In3AgSn [Cm] / PBEsol / DOS near E_F (about ±0.2 eV): 0.415 states/eV per atom
CuCdPI [Pmm2], under 1 GPa / TPSS / DOS near E_F (about ±0.2 eV): 0.447 states/eV per atom / avg. Fermi velocity v_F: 4.334 10⁵ m/s
RuCoPtAg [Pmmm], under 4.5 GPa / PBEsol / DOS near E_F (about ±0.2 eV): 1.513 states/eV per atom / avg. Fermi velocity v_F: 2.594 10⁵ m/s / spin polarisation near the Fermi level: -22.04 % / highest spin magnetic moment among all atomic sites: 1.605 μ_B
ruthenium metal, under 6 GPa / WC / DOS near E_F (about ±0.2 eV): 0.780 states/eV per atom / avg. Fermi velocity v_F: 6.675 10⁵ m/s
MoRuSi [F-43m] / LDA (remark: doubtful) / DOS near E_F (about ±0.2 eV): 0.136 states/eV per atom
BAlAsBi [P3m1] / PBEsol / DOS near E_F (about ±0.2 eV): 0.368 states/eV per atom / avg. Fermi velocity v_F: 8.851 10⁵ m/s
B4N2AsP [P1] / GFN1-xTB (tight binding) / DOS near E_F (about ±0.2 eV): 0.212 states/eV per atom
Pd6GeBi [R-3m] / PBE / DOS near E_F (about ±0.2 eV): 0.599 states/eV per atom
CoPd3 [P63/mmc] / LDA / DOS near E_F (about ±0.2 eV): 1.484 states/eV per atom / spin polarisation near the Fermi level: -75.08 % / highest spin magnetic moment among all atomic sites: 2.048 μ_B [experiment: CoPd3 (alloy, Fm-3m): ordered moment 2 μB (for Co, neutron diffuse scattering)]
IrNiCu [P3m1] / vdW-DF2 / DOS near E_F (about ±0.2 eV): 1.248 states/eV per atom / avg. Fermi velocity v_F: 2.729 10⁵ m/s / spin polarisation near the Fermi level: -20.43 % / highest spin magnetic moment among all atomic sites: 0.538 μ_B
barium cuprate [Pmma] / r2SCAN / DOS near E_F (about ±0.2 eV): 0.296 states/eV per atom / spin polarisation near the Fermi level: 24.31 % / highest spin magnetic moment among all atomic sites: 0.524 μ_B / relative energy vs. the Cmcm polymorph: 80.83 meV per atom
Ni3Al2Sb2 [Cm] / r2SCAN / DOS near E_F (about ±0.2 eV): 0.399 states/eV per atom
Hf5CAs4 [R-3m] / PBEsol / DOS near E_F (about ±0.2 eV): 0.375 states/eV per atom
NbMoS2Se2 [P3m1] / LDA / DOS near E_F (about ±0.2 eV): 0.476 states/eV per atom
BiRuO3 [R3c], (0001) plane strained biaxially by -0.8% / LDA / DOS near E_F (about ±0.2 eV): 0.620 states/eV per atom / strain energy E_s: 1.920 meV per atom / avg. in-plane stress (+ = tension): -3.338 GPa
Co2PtNi [Pmmm] / r2SCAN+rVV10 / DOS near E_F (about ±0.2 eV): 0.805 states/eV per atom / avg. Fermi velocity v_F: 3.457 10⁵ m/s / spin polarisation near the Fermi level: -65.07 % / highest spin magnetic moment among all atomic sites: 2.045 μ_B
BeTe [Fm-3m] / WC / DOS near E_F (about ±0.2 eV): 0.294 states/eV per atom / avg. Fermi velocity v_F: 6.752 10⁵ m/s / relative energy vs. the sphalerite-type polymorph: 451.4 meV per atom
InGaAsSb [P3m1], under biaxial strain of +1% in the (0001) plane, other dimensions fixed / PBE / DOS near E_F (about ±0.2 eV): 0.120 states/eV per atom / strain energy E_s: 1.774 meV per atom / avg. in-plane stress (+ = tension): 0.975 GPa
Ti2Nb2Co5Ni [P4/mmm] / r2SCAN / DOS near E_F (about ±0.2 eV): 0.847 states/eV per atom / spin polarisation near the Fermi level: 21.09 % / highest spin magnetic moment among all atomic sites: 1.521 μ_B
hcp metallic lithium, [11-20], [1-100] shear strain component = +5.4% / PBEsol / DOS near E_F (about ±0.2 eV): 0.486 states/eV per atom / avg. Fermi velocity v_F: 7.643 10⁵ m/s
CrNiSTe [P3m1] / PBE (remark: doubtful: the run may have ended in a false, metastable or unconverged electronic or spin state) / DOS near E_F (about ±0.2 eV): 1.666 states/eV per atom / avg. Fermi velocity v_F: 1.363 10⁵ m/s / highest spin magnetic moment among all atomic sites: 0.000 μ_B
TeMoO6 [P4/mmm] / PW91+U (remark: doubtful) / DOS near E_F (about ±0.2 eV): 0.060 states/eV per atom
Ga3AlN3P [P3m1] / r2SCAN+D3(BJ) / DOS near E_F (about ±0.2 eV): 0.055 states/eV per atom
Ag2CuSn [Pmn21], under 12 GPa / PBE / DOS near E_F (about ±0.2 eV): 0.238 states/eV per atom